compound, symmetry, case, method, remark, mean atomic volume [Å^3/atom], experimental value
Ta2Au2P3Cl3, Amm2, -, WC, -, 18.5, -
Bi6InTl5, I4/mmm, -, PET-OMAD-S (machine-learned potential), -, 29.3, -
InZn2LaAs, P4/nmm, -, DFT (PBE), -, 22.3, -
NiPdSi2, Pmn21, -0.5% axial strain in the [001] direction, MACE-MPA-0 (machine-learned potential), -, 13.5, -
WPF, P-6m2, -, DFT-LDA, -, 14.1, -
HfN, Fm-3m, at 9 GPa, PET-OMat-S (machine-learned potential), -, 11.3, HfN (Fm-3m) at ambient pressure: volume 11.53 Å³/atom (diffraction)
GeBi3SbSe7, P3m1, -, rev-vdW-DF2, -, 28.2, -
Ta2HfVC2, Amm2, at 6 GPa, PET-OMat-S (machine-learned potential), -, 13.3, -
MoCrCd2O8, I-4m2, -, DFT (r2SCAN), doubtful, 13.8, -
beta-GaN, -, -, PET-OMAD-S+D3(BJ) (machine-learned potential), -, 11.2, GaN (P63mc): volume 11.52 Å³/atom (diffraction)
TiGe, F-43m, -, DFT (PBEsol), -, 23.9, -
InGa5N6, R3, -, MACE-MPA-0+D3(BJ) (machine-learned potential), -, 12.0, -
Ni2CaF8, I422, -, PBE+U, -, 13.4, -
PdCo, Pmmn, -, MEAM (force field), doubtful: it relaxed to a cell whose proportions differ from the given one's by over 8%, 13.0, -
GeTi3O8, Cmmm, -, SevenNet-l3i5 (machine-learned potential), -, 10.5, -
Sn2Sr2As3Cl3, Cm, -0.75% (100) biaxial strain, rev-vdW-DF2, -, 27.5, -
RbAu5, P6/mmm, -, DFT (r2SCAN), -, 22.0, volume 21.29 Å³/atom (diffraction)
Ga3AlO6, R3, -3% biaxial strain in the (0001) plane, MACE-MPA-0 (machine-learned potential), -, 9.3, -
NbP, I41md, -0.8% (100) biaxial strain, DFT (PBEsol), -, 15.4, -
Si2CGe, P3m1, +1% (0001) biaxial strain, DFT (PBEsol), -, 15.9, -
bixbyite In2O3, Ia-3, -3% (001) biaxial strain, DFT (PBEsol), -, 12.7, unstrained In2O3 (Ia-3): volume 12.94 Å³/atom (diffraction)
ordered CdSe0.5Te0.5, R3m, +2% (0001) biaxial strain, DFT (PBEsol), -, 31.9, -
Cd3HgSTe3, Pm, -, PET-OMAD-S (machine-learned potential), -, 31.8, -
ordered Sc0.25Al0.75N, P3m1, -, DFT-LDA, -, 11.0, -
Fe3Mn3HfSiGe5, P2, -1.6% (100) biaxial strain, DFT (PBEsol), -, 12.8, -
ordered Mg0.5Zn0.5O, P3m1, at 1.5 GPa, vdW-DF-cx, -, 12.0, -
TaTiGe2Si2, F222, -2.25% axial strain in the [100] direction, DFT (PBEsol), -, 14.6, -
ordered Hf0.75Zr0.25N, Pm-3m, -, MACE-MPA-0 (machine-learned potential), -, 11.8, -
CrRuCa2O6, P4/mmm, -, PBE+U, -, 11.8, -
4H-SiC, P63mc, -1.6% biaxial strain in the (0001) plane, GFN1-xTB (tight binding), -, 11.0, unstrained SiC (R3m): volume 10.36 Å³/atom (diffraction)
Sn3Pb3Ca2, P-4m2, -0.75% (001) biaxial strain, PET-OMAD-S (machine-learned potential), -, 27.2, -
Mg3CdSTe3, Pmm2, -, PET-MAD-S 1.6 (machine-learned potential), -, 30.9, -